DFT results

HfVTiTaS<sub>8</sub> in P2/m, monoclinic by SOGGA11 → net magnetic moment μ 0.13 μ_B/atom
WAs<sub>2</sub> in Cmc2<sub>1</sub>, orthorhombic, -0.5% uniaxial deformation along [001] by r²SCAN-L → calculated E<sub>gap</sub> 0.00 eV
GaIn<sub>2</sub>Se<sub>2</sub>S in P3m1, trigonal, pressurized to 1 GPa by r²SCAN+D3(BJ) → calculated direct band gap 0.966 eV
CdSrK<sub>2</sub>Sb<sub>2</sub> in P-4m2, tetragonal, in the unit cell of Rb<sub>2</sub>SrCdSb<sub>2</sub> by PBEsol → m<sub>e</sub>* 0.10 m_e
YSc2GaC in P4/mmm, on the lattice of YSc2AlC by WC → mean density of states in a window of roughly ±0.2 eV centred on E<sub>F</sub> 0.263 states/eV per atom
Ti2Nb2CoAl7 in Imm2 by PBEsol → net magnetic moment μ 0.05 μ_B/atom
Pt<sub>3</sub>Co in Pm-3m, cubic, +1% uniaxial deformation along [001] by PET-OMat-S (machine-learned potential) → average volume per atom 14.7 Å³/atom; vs expt.: unstrained Pt3Co (Pm-3m): volume = 14.06 Å³/atom (diffraction)
VZr<sub>4</sub>C<sub>3</sub>N<sub>2</sub> in R-3m, rhombohedral by PBEsol+DMFT → maximum long-time d-shell magnetic moment in the paramagnetic phase 0.138 μB, largest instantaneous d-shell moment m<sub>inst</sub> 1.744 μB, effective mass enhancement 1.092
Ga<sub>3</sub>RuY<sub>3</sub>Ge<sub>2</sub> in P-62m, hexagonal by optB88-vdW → formation energy -0.73 eV/atom
In3VO7 in R3m, -2% biaxial strain in the (0001) plane by HSE06 → average volume per atom 14.6 Å³/atom
columbite-type SnO<sub>2</sub>, +1.2% uniaxial deformation along [001] by PBEsol → average volume per atom 12.0 Å³/atom; vs expt.: unstrained SnO2 (P42/mnm): volume = 11.92 Å³/atom (diffraction)
Ti4Co3IrBi4 in P-43m by WC → calculated E<sub>gap</sub> 0.68 eV